Computed values

1. SmBe2ScS5 [Cm]: r²SCAN+rVV10 calculated density 3.78 g/cm³, formation energy with respect to competing phases 108 meV/atom
2. Cs2H9Mn [P63/mmc, no. 194]: DFT-r2SCAN V/N 13.2 Å³ per atom
3. Be8MgP6 [P2/c, no. 13]: DFT-r2SCAN B0 91 GPa
4. Al4N5Y [Pca21, no. 29]: r²SCAN+rVV10 formation enthalpy -1.71 eV per atom
5. F13KZr3 [R-3m, no. 166]: r²SCAN+rVV10 calculated band gap Eg 6.23 eV
6. LaHf3As4 [Pbam]: r²SCAN+rVV10 formation enthalpy -1.29 eV per atom
7. ThFe2GaC [Cmcm], double counting: fixed, bands: pbesol, kelvin: 600: PBEsol+DMFT at 600 K with a fixed double counting, paramagnetic calculated paramagnetic-phase band gap from dynamical mean-field theory 0.0 eV, mass enhancement m*/m from DFT+DMFT 2.70, γ_DMFT per f.u. 58.7 mJ/(mol K²), largest PM-state long-lived site magnetic moment along one axis calculated with DMFT 1.20 μ_B, largest DMFT instantaneous on-site magnetic moment (z component) 2.09 μ_B
8. N2O7V [P-1, no. 2]: r²SCAN+U+rVV10 formation enthalpy -0.93 eV per atom
9. MnTe2Ti [Pnma, no. 62]: r²SCAN+rVV10 magnetic moment per atom 0.00 μB/atom
10. Pd3Te2 [P-421m, no. 113]: DFT-r2SCAN B0 88 GPa
11. Ni3Pt4 [R3, no. 146]: DFT-r2SCAN calculated density 16.70 g/cm³, formation energy with respect to competing phases 47 meV/atom, cohesion energy 5.32 eV per atom, total DOS at the Fermi energy 0.97 per eV per atom
12. C3TaTi2 [Pnma, no. 62]: PBEsol+DMFT at 600 K with a fixed double counting, paramagnetic calculated paramagnetic-phase band gap from dynamical mean-field theory 0.0 eV, mass enhancement m*/m from DFT+DMFT 1.06, γ_DMFT per f.u. 3.7 mJ/(mol K²), DMFT local moment μ_loc (instantaneous) 1.5 μ_B, long-time local moment from DMFT 0.00 μ_B
13. ordered BeTe0.6Se0.4 [I-4m2, no. 119], (118) surface plane: DFT-r2SCAN surface energy σ 0.54 J m-2
14. GeInSb [Pnma, no. 62]: r²SCAN+rVV10 V/N 30.5 Å³ per atom
15. C3Nb3Pd4 [P4/nmm, no. 129]: DFT-r2SCAN formation enthalpy -0.36 eV per atom
16. Cu5InTe4 [P1]: r²SCAN+rVV10 formation enthalpy -0.15 eV per atom
17. Ca2OClF [I-4m2], start: r²SCAN: G₀W₀@r²SCAN lowest direct QP gap from one-shot GW starting from r2SCAN 5.58 eV, r2SCAN-based G0W0 direct–fundamental gap difference 0.27 eV
18. AlNO4 [F-43m, no. 216], (100) surface plane: DFT-r2SCAN surface energy σ 0.09 J m-2
19. AgPt3Ti2 [Pbcm, no. 57]: DFT-r2SCAN calculated density 13.76 g/cm³, formation energy with respect to competing phases 29 meV/atom, cohesion energy 5.70 eV per atom, total DOS at the Fermi energy 0.53 per eV per atom
20. Cr3In2Mn3 [Amm2, no. 38]: DFT-r2SCAN V/N 16.8 Å³ per atom
21. AlN5Zr3 [Amm2, no. 38]: DFT-r2SCAN V/N 12.2 Å³ per atom
22. B4CoTa3 [C2/m, no. 12]: DFT-r2SCAN formation enthalpy -0.72 eV per atom
23. double perovskite Ba2CaMoO6: DFT-r2SCAN V/N 14.8 Å³ per atom; vs expt.: volume 14.71 Å³/atom (diffraction)
24. YCu5S4 [C2/m]: r²SCAN+rVV10 calculated density 5.48 g/cm³